[r²SCAN] trirutile Ta2VO6: energy of formation = -2.97 eV/atom
[r²SCAN] (40-1)-oriented Rh2 Th5 surface in No. 15: surface energy = 1.31 J/m2
[HSE06] Nb1 Se4 Tl3 in No. 217: computed band gap = 2.61 eV
[r2SCAN-L] C49 titanium disilicide: volume = 14.3 Å³/atom; vs experiment: TiSi2 (Fddd): volume 14.14 Å³/atom (diffraction)
[r²SCAN] (102)-oriented chalcopyrite magnesium silicon phosphide surface (remark: on (102), nearest to P and Si): barrier to splitting gaseous H2 in r2SCAN = 0.361 eV, barrier to splitting adsorbed H2 in r2SCAN = 0.49 eV, transition-state energy for splitting H2 in r2SCAN = 0.36 eV
[HSE06] O48 Re1 W7 Y16 in No. 1: computed band gap = 1.85 eV
[r²SCAN] N1 Y1 Zr4 in No. 15: volume = 21.4 Å³/atom
[r²SCAN] Y2Co3Ru3B4 in P2/m: largest atomic moment = 1.17 μB, magnetisation = 0.08 T, size of the spin polarisation at Fermi level = 7 %, lead of parallel spins over the best other order = -6 meV per magnetic atom
[r2SCANh] Zn2Ta2O7 in C2/m, no spin: energy of formation = -2.50 eV/atom
[r2SCAN+U] Ca1 Ga1 La1 O6 Ti1 in No. 7: shear modulus = 96 GPa, Young's modulus = 247 GPa
[HSE06] La3Ga5ZrO14 in P321: computed least direct gap = 5.64 eV
[r²SCAN] Au1 O2 Y1 in No. 166: computed band gap = 3.02 eV